DFT results

crystal; symmetry; method; remark; formation energy [eV atom⁻¹]; observed
AuSbO₄; I4̄; WC; doubtful: it includes the strain energy of another functional's geometry; -0.57; -
AlPtSr₂; R3m; r2SCAN+rVV10; -; -0.68; -
Sr4Sn2TeSe5; C2/m; MACE-MPA-0 (machine-learned potential); -; -1.44; -
cubic silicon diarsenide; -; PBEsol; -; -0.01; SiAs2 (Pbam): formation enthalpy = -11.1 kJ/mol (298 K, direct synthesis drop calorimetry)
Cd3Hg2S4Te; Imm2; r2SCAN; -; -0.53; -
Sn₂GeSi; R3m; optB86b-vdW; doubtful: it includes the strain energy of another functional's geometry; 0.12; -
Mg₅S₄Te; I4̄; LDA; -; -1.29; -
CsPd2H; Fd-3m; PBEsol; -; -0.17; -